{"formula": "rhombohedral MgPdF6", "sg": "R-3", "xc": "r²SCAN", "volume per atom [Å^3/atom]": 12.0, "expt.": "volume = 12.06 Å³/atom (diffraction)"}
{"formula": "rhombohedral Li3Ni2Si2", "sg": "R-3m", "case": "nonmagnetic calculation", "xc": "r²SCAN", "volume per atom [Å^3/atom]": 13.3}
{"formula": "tetragonal KMo4O3N3", "sg": "P-4m2", "xc": "GGA-PBE", "volume per atom [Å^3/atom]": 12.2}
{"formula": "TlNbO3", "sg": "Fd-3m", "xc": "r²SCAN", "volume per atom [Å^3/atom]": 15.2}
{"formula": "trigonal BaCdZnP2", "sg": "P3m1", "xc": "r2SCAN+rVV10", "volume per atom [Å^3/atom]": 23.7}
{"formula": "CsBa4Au3Sb2", "sg": "R3m", "xc": "r2SCAN+rVV10", "volume per atom [Å^3/atom]": 34.9}
{"formula": "tetragonal Rb3Mn6As5", "sg": "P4mm", "xc": "r2SCAN+rVV10", "volume per atom [Å^3/atom]": 23.7}
{"formula": "tetragonal Mg2NiGe", "sg": "I4/mmm", "xc": "GGA-PBE", "volume per atom [Å^3/atom]": 16.2}
{"formula": "rhombohedral tungsten(III) chloride", "sg": "R-3c", "xc": "r2SCAN+U", "volume per atom [Å^3/atom]": 22.9}
{"formula": "BiAuTe", "sg": "C2/c", "xc": "r2SCAN+rVV10", "volume per atom [Å^3/atom]": 28.4}
{"formula": "cubic YCmBr6", "sg": "Pn-3", "xc": "r2SCAN+rVV10", "volume per atom [Å^3/atom]": 36.3}
{"formula": "orthorhombic Li5ZrN3", "sg": "Imm2", "xc": "r²SCAN", "volume per atom [Å^3/atom]": 10.4}
{"formula": "hexagonal K3Au4Te4", "sg": "P-6m2", "xc": "r²SCAN", "volume per atom [Å^3/atom]": 34.4}
{"formula": "hexagonal Y3Si5", "xc": "r²SCAN", "volume per atom [Å^3/atom]": 19.9}
{"formula": "monoclinic Ti4N5", "sg": "C2/m", "xc": "r²SCAN", "volume per atom [Å^3/atom]": 10.3}
{"formula": "trigonal Zr2Ti6Ta", "sg": "P3m1", "xc": "r²SCAN", "volume per atom [Å^3/atom]": 18.9}
{"formula": "pyrochlore Pt2In2O7", "xc": "r²SCAN", "volume per atom [Å^3/atom]": 11.3}
{"formula": "cubic Ca2NiPt", "sg": "Fm-3m", "xc": "r²SCAN", "volume per atom [Å^3/atom]": 20.3}
{"formula": "triclinic NiHPO4·4H2O", "sg": "P1", "xc": "r2SCAN+U+rVV10", "volume per atom [Å^3/atom]": 7.1}
{"formula": "Na2CdO2", "sg": "Pccn", "xc": "r²SCAN", "volume per atom [Å^3/atom]": 15.2}
{"formula": "BaMo(PO4)2", "sg": "C2/m", "xc": "r²SCAN", "volume per atom [Å^3/atom]": 14.2, "expt.": "volume = 14.06 Å³/atom (diffraction)"}
{"formula": "monoclinic CaPbSiO5", "sg": "C2/c", "xc": "GGA-PBE", "volume per atom [Å^3/atom]": 13.5}
{"formula": "monoclinic Sr2Sb2O2Se3", "sg": "C2/m", "xc": "GGA-PBE", "volume per atom [Å^3/atom]": 24.6, "expt.": "Sr2Sb2O2Se3 (P21/c): volume = 24.05 Å³/atom (295 K, diffraction)"}
{"formula": "monoclinic chromium monoxide", "sg": "P2/c", "xc": "r2SCAN+U", "volume per atom [Å^3/atom]": 11.5}